First-principles data

## Mo3ReS8 (P-6m2), under 1.5 GPa
GFN1-xTB (tight binding) results
remark: doubtful: it relaxed to a cell whose proportions differ from the given one's by over 8%
cell volume per atom: 17 Å^3/atom

## InGaO3 (R3c)
PBE+D3 results
conduction-band effective mass: 0.18 m_0

## Ta2O5 (Cmmm)
WC results
remark: doubtful: it includes the strain energy of another functional's geometry
ΔE_f: -2.9 eV atom⁻¹
expt.: Ta2O5 (phase not stated): formation enthalpy -2100 kJ/mol (298 K)

## Ti2Si3C5 (P3m1)
DFT-LDA results
remark: doubtful: it includes the strain energy of another functional's geometry
ΔE_f: -0.2 eV atom⁻¹

## CsLaCrO4 (P4/nmm)
PBE+U results
lattice parameter along the a axis: 3.960 Å
unit cell dimension c: 14.50 Å

## TiSnS4, atomically thin sheet, using the ZrSnS4 cell parameters
WC results
E_vac − E_CBM: 6.4 eV

## TiVMoN3 (P3m1), under 4.5 GPa
PET-OMAD-S (machine-learned potential) results
cell volume per atom: 9 Å^3/atom

## Ba4TiCr3O12 (Cmmm)
PBE+U results
lattice parameter along the a axis: 7.981 Å
lattice constant b: 16.06 Å
unit cell dimension c: 3.971 Å

## WZ AlAs
DFT (PBEsol) results
cell volume per atom: 23 Å^3/atom
expt.: AlAs (F-43m): volume 22.67 Å³/atom (diffraction)

## W2MoO9 (P-3m1), (0001) biaxial strain, ε_∥ = +3%, ε_⊥ = 0
DFT (PBE) results
mean biaxial stress (tension positive): 12.94 GPa

## SnSi2O6 (C2), uniaxially strained by -0.5% along [100]
MACE-MPA-0+D3(BJ) (machine-learned potential) results
cell volume per atom: 14 Å^3/atom

## H2Cd2SiO5 (Imm2)
r2SCAN meta-GGA results
conduction-band effective mass: 0.42 m_0